PBE run on GeSc2Se2Te2 (C2, #5), ordered, space group C2 (remark: doubtful: it includes the strain energy of another functional's geometry) finished: relative energy E_rel (reference: Imm2 ordering) = -2.162 meV atom⁻¹
PBE run on ZrGeSb (P4/nmm, #129), under +3% shear between [100] and [001] finished: electronic density of states near the Fermi level (within about 0.2 eV) = 0.367 states/eV per atom, strain-induced change in total energy = 4.285 meV atom⁻¹, τ_shear = 2.139 GPa
rev-vdW-DF2 run on h-BN finished: isotropic shear modulus μ (Hill approximation) = 92.05 GPa, Hill-averaged Young's modulus = 225.4 GPa, elastic constant C11 = 874.7 GPa, elastic constant C12 = 195.1 GPa, elastic constant C13 = -2.93 GPa [lab value: Young's modulus = 33.9 GPa (hexagonal, ceramic, 297 K, hot-pressed, 97% BN, perpendicular to molding pressure), C11 = 811 GPa (hexagonal layered, inelastic x-ray scattering), C12 = 169 GPa (single crystal, 300 K); BN (zincblende, F-43m): shear modulus = 410 GPa (ceramic, resonance ultrasound spectroscopy with micromechanics correction)]
PBE run on TiTaO4 (Pmn2_1, #31) finished: electronic density of states near the Fermi level (within about 0.4 eV) = 0.469 states/eV per atom, spin polarization near the Fermi level = 37.44 %, largest on-site spin moment = 0.419 μ_B
PBE+U run on Li2MnP2O8 (C2/c, #15) finished: net magnetization = 0.23 μB/atom
SevenNet-0 (machine-learned potential) run on TiO2 (P6422), -2% biaxial strain in the (0001) plane finished: volume = 19.9 Å³/atom [lab value: unstrained TiO2 (P42/mnm): volume = 10.41 Å³/atom (diffraction)]
PBEsol run on β-Si3N4, under 5 GPa finished: wavenumber of the lowest-lying optical phonon at the Brillouin zone centre (negative if imaginary) = 169.9 1/cm, mean electronic dielectric constant ε∞ = 4.285 [lab value: Si3N4 (P63/m) at ambient pressure: electronic permittivity = 4]
PBE+D3(BJ) run on WV2ReS8 (P-6m2, #187) finished: enthalpy of formation = -0.85 eV/atom
PET-MAD-S 1.6 (machine-learned potential) run on Nb3CN2 (C2/m, #12) (remark: without LO-TO splitting) finished: ω_max(Γ) = 615 1/cm
PBEsol run on δ-TaN (Fm-3m) finished: volume = 10.5 Å³/atom [lab value: TaN (P6/mmm): volume = 11.28 Å³/atom (diffraction)]
LDA run on ZnGe2SnO5 (P3m1, #156) (remark: doubtful: it includes the strain energy of another functional's geometry) finished: enthalpy of formation = -1.34 eV/atom
PET-OMat-S+D3(BJ) (machine-learned potential) run on WMoSe4 (P-6m2, #187), +4.5% isotropic strain within the (0001) plane finished: volume = 21.3 Å³/atom
PBE run on fcc Mo finished: electronic density of states near the Fermi level (within about 0.2 eV) = 1.319 states/eV per atom, ⟨vF⟩ = 5.244 10⁵ m/s
r²SCAN run on ScZnAlO4 (R3m, #160), +2% isotropic strain within the (0001) plane finished: calculated energy gap = 3.84 eV
PBE run on TiTaC2 (R3m, #160), +2% isotropic strain within the (0001) plane finished: lattice strain perpendicular to the (0001) planes = -1.898 %
HSEsol run on In2GaP3 (Imm2, #44) finished: calculated smallest direct gap = 1.371 eV